{"formula": "Ga3AsSb2", "sg": "P3m1", "case": "Ge substituting for Sb (site 2 of 2), 12.5% Ge", "xc": "DFT (PBE)", "unit-cell parameter a [Å]": 4.255, "lattice parameter c [Å]": 10.49, "average distance from the dopant site to its 4 nearest neighbors [Å]": 2.485, "lattice volume change on a per-atom basis [%]": -1.904}
{"formula": "MoWS2Se2", "case": "bismuth replacing selenium (next to 1 Mo and 2 W) in a sheet, site fraction 1/12", "xc": "DFT (r2SCAN)", "unit-cell parameter a [Å]": 3.241, "b-axis lattice constant [Å]": 5.645, "thickness excluding van der Waals radii [Å]": 3.722, "average distance from the dopant site to its 3 nearest neighbors [Å]": 2.886, "change in the in-plane area per atom [%]": 0.066}
{"formula": "BiSb3SeTe5", "sg": "Cm, No. 8", "case": "iodine replacing selenium, site fraction 1/4", "xc": "PBE+D3(BJ)", "unit-cell parameter a [Å]": 7.431, "b-axis lattice constant [Å]": 4.291, "lattice parameter c [Å]": 19.95, "average distance from the dopant site to its 6 nearest neighbors [Å]": 3.205, "lattice volume change on a per-atom basis [%]": 1.506}
{"formula": "GeSi4C", "sg": "P3m1, No. 156", "xc": "DFT (PBEsol)", "unit-cell parameter a [Å]": 3.646, "lattice parameter c [Å]": 9.039, "volumetric mass density [g cm⁻³]": 3.143, "nearest-neighbor distance averaged over all atoms [Å]": 2.141, "shortest interatomic contact [Å]": 1.901}
{"formula": "4H-NbSe2", "sg": "P-6m2", "experimental value": "a = 3.44, c = 25.24 Å (4-layer polytype, refined powder X-ray diffraction)", "xc": "PBE+D3(BJ)", "unit-cell parameter a [Å]": 3.426, "lattice parameter c [Å]": 24.48}
{"formula": "tin silicide (SnSi5)", "sg": "P3m1, No. 156", "xc": "DFT (PBEsol)", "unit-cell parameter a [Å]": 3.971, "lattice parameter c [Å]": 9.745}
{"formula": "manganese chromium sulfide (MnCr2S4)", "sg": "I4_1/amd, No. 141", "case": "bismuth replacing manganese, site fraction 1/4", "xc": "DFT (LDA)", "unit-cell parameter a [Å]": 6.976, "average distance from the dopant site to its 4 nearest neighbors [Å]": 2.581, "lattice volume change on a per-atom basis [%]": 5.671}
{"formula": "intermetallic LaGa2", "sg": "Cmmm, No. 65", "case": "ε_biaxial = -2.4%, strain plane (11-20)", "xc": "DFT (PBEsol)", "unit-cell parameter a [Å]": 4.321, "b-axis lattice constant [Å]": 7.262, "lattice parameter c [Å]": 4.263}